First-principles data

## Mg2ZnCdSe4 (space group #8)
HSE06 results
calculated lowest direct band-gap energy E_dir: 2.594 eV

## HfFeIrIn (space group #216), +2.4% (110) biaxial strain, out-of-plane dimension fixed
PET-MAD-S 1.6 (machine-learned potential) results
strain energy per atom: 23.92 meV/atom
average in-plane normal stress (+ tensile, − compressive): 9.516 GPa

## TiNiCuAl (space group F-43m), +1% biaxial strain in the (001) plane
optB86b-vdW results
N(E) within ~0.2 eV of EF: 0.523 states/eV per atom
mean magnitude of the group velocity on the Fermi surface: 3.084 10⁵ m/s
strain energy per atom: 1.215 meV/atom
average in-plane normal stress (+ tensile, − compressive): 1.525 GPa

## TiMoSi2 (space group C2/m)
PET-MAD-S 1.6 (machine-learned potential) results
lowest zone-center optical phonon frequency (negative if imaginary): -138.1 cm⁻¹

## InAl3PAs3 (space group #25), under an applied pressure of 8 GPa
r²SCAN results
remark: without LO-TO splitting
ω_max(Γ): 458 cm⁻¹

## wurtzite gallium antimonide (space group #186)
r²SCAN results
remark: doubtful
mean phonon thermal conductivity κph at a temperature of 300 K: 30.01 W/(m K)
κph ∥ c at 300 K: 27.51 W/(m K)
κl,avg (300 K, no isotope scattering): 30.65 W/(m K)
experiment: GaSb (F-43m): thermal conductivity = 40 W/(m K) (300 K); GaSb (cubic, F-43m): thermal conductivity = 0.33 W/(cm K), or 33 W/(m K) (300 K)

## Rb2SrMgSb2 (space group #115)
revTPSS results
calculated lowest direct band-gap energy E_dir: 1.271 eV

## Zr2N2O (space group I4/mmm)
HISS results
calculated band gap: 3.32 eV

## RbCdYF6 (space group P312)
SevenNet-0 (machine-learned potential) results
K0: 23 GPa

## HfIr2In (space group #139)
PBEsol results
lowest zone-center optical phonon frequency (negative if imaginary): 119.3 cm⁻¹
phonon resistivity ρph perpendicular to c at T = 300 K: 29.83 micro-ohm cm
ρph(300 K) along c: 2.959 micro-ohm cm
dimensionless electron–phonon coupling λel-ph: 0.167
electron mean free path (EMFP) at 300 K: 23.00 nm

## Zr4TiGa (space group #123)
HSE06 results
heat of formation: -0.13 eV atom⁻¹

## SrMgSeTe (space group #160)
PBEsol results
mh* (harmonic average over directions): 0.406 m₀
G_VRH: 24.55 GPa
modulus of elasticity (Hill average): 62.68 GPa
elastic stiffness constant C11: 74.85 GPa
elastic stiffness constant C12: 32.45 GPa

## CdCN2 (space group R-3m)
r²SCAN results
heat of formation: -0.05 eV atom⁻¹

## Ti2NbPd (space group #225)
HSE06 results
calculated band gap: 0.00 eV

## alpha-cristobalite GeO2 (space group P41212), +0.75% uniaxial strain along [100]
HISS results
calculated band gap: 6.82 eV
experiment: unstrained GeO2 (rutile, P42/mnm): band gap = 4.6 eV (single crystal, spectroscopic ellipsometry)

## La2GaTe (space group #63)
r²SCAN results
lowest zone-center optical phonon frequency (negative if imaginary): 38.87 cm⁻¹

## LiYCl4 (space group C2/m), +2% uniaxial strain along [010]
PET-OMat-S+D3(BJ) (machine-learned potential) results
lowest zone-center optical phonon frequency (negative if imaginary): 71.58 cm⁻¹

## Al2SnSe (space group #122), (110) in-plane biaxial strain of +3%
M08-SO results
calculated band gap: 2.92 eV

## InAlN2 (space group #25)
PBEsol results
lowest zone-center optical phonon frequency (negative if imaginary): 80.74 cm⁻¹
mean phonon thermal conductivity κph at a temperature of 300 K: 61.95 W/(m K)
κl,avg (300 K, no isotope scattering): 62.37 W/(m K)

## In7P2As3Sb2 (space group R3m), -1.5% uniaxial strain along [1-100]
PBE0+SOC results
calculated lowest direct band-gap energy E_dir: 0.339 eV

## Pt5S3Se5Te2 (space group #156), under an applied pressure of 8 GPa
BEEF-vdW results
N(E) within ~0.4 eV of EF: 0.295 states/eV per atom

## Al7As4Sb3 (space group R3m)
LDA results
electron band mass: 0.10 m₀

## Mn2As (dimanganese arsenide) (space group #129)
WC results
N(E) within ~0.2 eV of EF: 1.005 states/eV per atom
spin polarisation in the vicinity of the Fermi level: -29.85 %
max. atomic spin moment ms: 3.455 μ_B
experiment: ordered moment = 3.5 μB (for Mn, neutron powder diffraction)

## δ-titanium mononitride, (111) in-plane biaxial strain of -2.4%
GFN1-xTB (tight binding) results
strain energy per atom: 12.78 meV/atom
average in-plane normal stress (+ tensile, − compressive): -10.12 GPa

## RbCsAg3AuSb2 (space group #8)
PBEsol results
mh* (harmonic average over directions): 0.260 m₀
G_VRH: 6.48 GPa
modulus of elasticity (Hill average): 17.94 GPa
νH: 0.385
longitudinal wave velocity of the polycrystalline aggregate: 2.491 km s⁻¹

## NiCu3Ag2 (space group P-3m1), -1% uniaxial strain along [0001]
EAM (force field) results
strain energy per atom: 0.624 meV/atom
uniaxial normal stress (compression negative): -1.438 GPa

## NiCu3Ag (space group #8)
PET-OMat-S (machine-learned potential) results
V/N: 12.7 Å3/atom

## CdZn2In2O6 (space group #160)
DSH results
calculated band gap: 2.99 eV

## Na2PdH6 (space group Fm-3m), +1% uniaxial strain along [001]
MS0 results
strain energy per atom: 0.278 meV/atom
uniaxial normal stress (compression negative): 0.305 GPa

## Ge2SSe2Te (space group #156)
BEEF-vdW results
remark: doubtful: it relaxed to a cell whose proportions differ from the given one's by over 8%
heat of formation: -0.05 eV atom⁻¹

## Ra2ZnF6 (space group #164)
mBEEF results
V/N: 16.0 Å3/atom

## Ti3Ru3GeSi2 (space group P-62m)
r²SCAN results
density ρ: 7.311 g/cm³
mean nearest-neighbour (NN) spacing: 2.505 angstrom
a: 6.427 angstrom
cell length c: 3.654 angstrom
average nearest-neighbor distance at the 12-coordinate Ru site: 2.749 angstrom